Computed values

| Compound | Space group | System | lab value | Method | Remark | Result |
|---|---|---|---|---|---|---|
| Ge2Sb2Te5 | Cm, #8 | - | Ge2Sb2Te5 (alloy, P-3m1): optical gap 0.5 eV (optical absorption edge) | HSE03 | - | theoretical band gap 0.00 eV |
| Pd3PtGe2Sn2 | Pm, #6 | - | - | vdW-DF | - | theoretical band gap 0.00 eV |
| FeCoPtNi | Pmmm, #47 | - | - | GGA-PBEsol | - | largest spin moment on one atom 2.847 μB |
| Ti4Ru5Ni | P4/mmm | -0.5% biaxial strain in the (110) plane | - | GGA-PBEsol | - | strain normal to the (110) plane 0.410 % |
| GeSi2N4 | P21/m, #11 | +1.5% (001) biaxial strain | - | GFN1-xTB (tight binding) | - | volume 12.0 Å³ per atom |
| ScCuS2 | P3m1, #156 | -2.4% axial strain along [0001] at fixed cross-section | - | GGA-PBEsol | without LO-TO splitting | highest zone-center phonon frequency 387 cm⁻¹ |
| LiCaCu4 | Cmmm | +1.5% biaxial strain in the (100) plane, other dimensions held | - | AM05 | - | theoretical band gap 0.00 eV |
| IrMoO5 | Amm2 | +1.6% biaxial strain in the (001) plane | - | GGA-PBE | - | density of states within about 0.2 eV of the Fermi level 0.285 states/eV per atom; energy relative to the unstrained cell 10.80 meV/atom; mean in-plane stress, positive in tension 7.758 GPa |
| WSSe | P-6m2, #187 | - | - | PBE+D3(BJ) | doubtful | mean electron effective mass 0.44 electron masses |
| Ba3SnTi2O9 | P4/mmm, #123 | at 4 gigapascals | - | GGA-PBE | - | mean electron effective mass 0.66 electron masses |
| monoclinic InSe | C2/m, #12 | +2.25% (010) biaxial strain | - | PBE+D3(BJ) | - | energy relative to the unstrained cell 6.656 meV/atom; mean in-plane stress, positive in tension 1.783 GPa |
| cubic BaSnO3 | - | uniaxial strain ε = -0.5% along [001] | - | PBE+SOC | - | energy relative to the unstrained cell 0.287 meV/atom; uniaxial stress, positive in tension -1.125 GPa |
| ordered Na0.5Li0.5Se | P63/mmc, #194 | - | - | GGA-PBEsol | - | density 3.616 g/cm³; mean distance to the nearest neighbour 2.679 Å; lattice constant a 4.462 Å; lattice constant c 10.01 Å; mean distance from the Na site to its 6 nearest neighbours 2.862 Å |
| SrMg2 | I4/mmm, #139 | - | SrMg2 (Laves phase, P63/mmc): formation enthalpy -21.3 kJ/mol | r²SCAN | doubtful: it includes the strain energy of another functional's geometry | formation energy -0.01 eV per atom |
| PtPdGeSi | Pmn21, #31 | - | - | GGA-PBE | - | theoretical band gap 0.00 eV |
| TaMoS2Se2 | P3m1, #156 | - | - | r²SCAN+D3(BJ) | - | volume 20.0 Å³ per atom |